DFT results

When beryllia (P4_2/mnm) is calculated with PBEsol, the computed electronic band gap is 7.1 eV. In experiments on BeO (wurtzite, P63mc), the band gap is 10.6 eV.
We ran WC on LiBaScP2 (I-4m2) and found that its computed electronic band gap is 0.7 eV.